DFT results

Ge1 Ru2 Si1 [P21], (001) facet, d_slab = 9.6 Å by PET-OMAD-S (machine-learned potential) -> surface formation energy 2.42 J m⁻²
ZnLa2O4 [I4/mmm] by PBE+D3+U -> computed E_g 1.62 eV
Al1 Ga4 In1 O12 Sc2 [P1] by DFT (PBEsol) -> K_0 152 GPa
tantalum(IV) carbide [F-43m], (110) facet, d_slab = 8.4 Å by PW91 -> computed E_g 0.00 eV
aurous iodide [P42/ncm] by rVV10 -> conduction-band effective mass 0.49 m_0
L10 AuCu [P4/mmm], (110) facet, d_slab = 10.3 Å by r2SCAN meta-GGA (remark: doubtful: it includes the strain energy of another functional's geometry) -> surface formation energy 1.34 J m⁻²
PtPdSi [I-4m2], (100) surface, 10.1 Å film by vdW-DF-cx -> density of states N(E) averaged over approximately E_F ± 0.2 eV 0.363 states/eV per atom
C2 Ti1 Zr1 [R-3m], (11-20) facet, d_slab = 9.6 Å by r2SCAN meta-GGA -> work function 3.44 eV
B2 Ir3 La1 [P6/mmm], point defect Ba_La, 16.7% Ba doping by r2SCAN meta-GGA -> density of states N(E) averaged over approximately E_F ± 0.4 eV 0.305 states/eV per atom
manganese(II) metaphosphate [P-31m] by DFT (PBEsol) (remark: doubtful) -> directionally averaged hole effective mass (harmonic mean) 1.335 m_0
quartz (silicon(IV) oxide) [P3221], (0001) facet, d_slab = 7.3 Å by r2SCAN meta-GGA -> computed E_g 4.36 eV [lab value: bulk SiO2 (quartz, P3121): band gap = 9.0 eV (approximate)]
K2PbSiTe4 [C2/m], (010) surface, 6.3 Å film by WC (remark: doubtful: it includes the strain energy of another functional's geometry) -> surface formation energy 0.26 J m⁻²
Ga2 In2 Se3 Te1 [P3m1], point defect V_Te^0, supercell size: 32 atoms by PBE+D3(BJ) -> average outward displacement of the defect's nearest neighbors -0.353 Å, maximum host-atom displacement 0.372 Å
Nb3 O8 Ta1 [Cmmm], (010) facet, d_slab = 3.5 Å by DFT-LDA -> density of states N(E) averaged over approximately E_F ± 0.2 eV 0.613 states/eV per atom
As1 Cu1 Si1 Zr1 [P4/nmm], (100) facet, d_slab = 7.3 Å by DFT (PBE) -> density of states N(E) averaged over approximately E_F ± 0.2 eV 0.509 states/eV per atom
bct indium metal, (100) facet, d_slab = 7.7 Å by DFT-LDA -> surface formation energy 0.53 J m⁻² [lab value: In (I4/mmm): mean surface energy = 0.674 J/m² (high temperature, near melting point)]
Ga5 In1 N6 [P31m] by GFN1-xTB (tight binding) -> cell volume per atom 13.6 Å^3/atom
rubidium graphite [P6/mmm], (10-10) facet, d_slab = 12.9 Å by DFT-LDA -> density of states N(E) averaged over approximately E_F ± 0.2 eV 0.513 states/eV per atom
Be1 Cd1 P4 Sn2 [I-4] by PET-MAD-S 1.6 (machine-learned potential) -> E_f -0.22 eV per atom
Ge1 Sn1 [Pmma], (001) facet, 12.3 Å film with H-terminated surfaces by r²SCAN+SOC -> ionisation energy 4.50 eV
Au2 Ti1 [I4/mmm], (110) facet, d_slab = 4.8 Å by DFT (PBEsol) -> work function 4.74 eV
Ba3 O7 Zr2 [I4/mmm], point defect V_O^0 (site 2 of 3), supercell size: 24 atoms by DFT (PBEsol) -> average outward displacement of the defect's nearest neighbors 0.054 Å, maximum host-atom displacement 0.054 Å
TiSi, (110) film, about 7 Å thick, with Ge for the outermost Si by DFT (PBE) -> density of states N(E) averaged over approximately E_F ± 0.2 eV 0.865 states/eV per atom
bulk Janus 3R-MoSSe, 2D sheet, 1L by optB88-vdW -> computed E_g 1.57 eV [lab value: MoSSe (Janus 1H monolayer, P3m1): optical gap = 1.75 eV (monolayer, 77 K, photoluminescence)]
rutile-type zirconium(IV) oxide, point defect F_O, 1/16 substitution by DFT (PBEsol) -> substitution energy E_sub 1.07 eV
3C-germanium carbide, point defect P_C, 25% P doping by DFT (PBEsol) -> computed electronic gap between occupied and empty levels 0.000 eV
Ag1 Br3 Li2 [C2/m], (010) facet, d_slab = 12.0 Å by DFT (PBE) -> surface formation energy 0.20 J m⁻²
Ge1 Pt6 Si3 [C2/m] by r2SCAN meta-GGA -> density of states N(E) averaged over approximately E_F ± 0.4 eV 0.342 states/eV per atom
Al1 Ga1 N2 [P3m1], (11-20) facet, d_slab = 6.3 Å by DFT (PBEsol) -> computed direct gap E_g,dir 2.264 eV
IrSbS [Pmn21], (100) surface, 9.6 Å film by RPBE -> work function 4.70 eV
Ge1 Mg4 O12 Si1 Ti2 [R3] by RPBE -> directionally averaged hole effective mass (harmonic mean) 1.633 m_0
LiZrNbCu [Pmm2], (010) surface, 15.2 Å film by DFT-LDA -> work function 3.69 eV